DFT results

[GGA-PBEsol] Ga1 N4 Sc3 [Pmmm], point defect O_N (site 1 of 3), x_O = 25%: length of lattice vector a = 3.109 Å, lattice parameter b = 4.446 Å, lattice parameter c = 6.190 Å, doped-site bond distance d_avg, averaged over the 6 nearest neighbours = 2.230 Å, lattice volume change on a per-atom basis = -1.089 %
[r²SCAN] YBCO (YBa2Cu3O7), N substituting for O (site 2 of 4), 14.3% N: length of lattice vector a = 3.750 Å, lattice parameter b = 3.926 Å, lattice parameter c = 11.73 Å, doped-site bond distance d_avg, averaged over the 2 nearest neighbours = 1.916 Å, lattice volume change on a per-atom basis = 0.345 %
[GGA-PBE] Mo1 O10 Ti1 V2 [P4mm], point defect Cl_O (next to 1 V), x_Cl = 5%: length of lattice vector a = 6.710 Å, lattice parameter c = 4.487 Å, avg. dopant–NN distance = 2.262 Å, lattice volume change on a per-atom basis = 2.341 %
[DFT-LDA] magnesia [P42/mnm], point defect Cu_Mg, substituted fraction x = 1/16: length of lattice vector a = 5.452 Å, lattice parameter c = 3.232 Å, doped-site bond distance d_avg, averaged over the 4 nearest neighbours = 1.962 Å, lattice volume change on a per-atom basis = -0.104 %
[rev-vdW-DF2] Mo1 S3 Se1 Ta1 [P3m1], point defect As_S (site 3 of 3), x_As = 16.7%: length of lattice vector a = 3.237 Å, lattice parameter c = 12.79 Å, doped-site bond distance d_avg, averaged over the 3 nearest neighbours = 2.803 Å, lattice volume change on a per-atom basis = 0.478 %
[r²SCAN] As1 Ga3 Sb2 [I-4m2], point defect Se_As, substituted fraction x = 1/5: length of lattice vector a = 4.262 Å, lattice parameter c = 17.92 Å, doped-site bond distance d_avg, averaged over the 4 nearest neighbours = 2.630 Å, lattice volume change on a per-atom basis = 1.420 %
[r²SCAN] In1 Ni1 Th1 [P31m]: length of lattice vector a = 7.328 Å, lattice parameter c = 4.148 Å
[r²SCAN] CsCl-type MgPd [Pm-3m]: length of lattice vector a = 3.155 Å [observed: a = 3.12 Å (diffraction)]
[GGA-PBEsol] Al3 Ga3 In1 P7 [Cm], point defect Ge_Ga (site 3 of 3), x_Ge = 11.1%: length of lattice vector a = 12.89 Å, lattice parameter b = 3.909 Å, lattice parameter c = 11.70 Å, doped-site bond distance d_avg, averaged over the 4 nearest neighbours = 2.376 Å, lattice volume change on a per-atom basis = -0.004 %
[GGA-PBEsol] ordoñezite (zinc antimonate): length of lattice vector a = 4.695 Å, lattice parameter c = 9.341 Å [observed: a = 4.66, c = 9.24 Å (tetragonal)]
[GGA-PBEsol] beta-Ge3N4 [P63/m], C substituting for N (site 2 of 2), 1 in 16: length of lattice vector a = 8.115 Å, lattice parameter c = 3.078 Å, doped-site bond distance d_avg, averaged over the 3 nearest neighbours = 1.899 Å, lattice volume change on a per-atom basis = 1.220 %
[r²SCAN] ThPd2Si2 [I4/mmm], Ni substituting for Pd, 1 in 10: length of lattice vector a = 4.208 Å, lattice parameter c = 9.961 Å, doped-site bond distance d_avg, averaged over the 4 nearest neighbours = 2.381 Å, lattice volume change on a per-atom basis = -1.069 %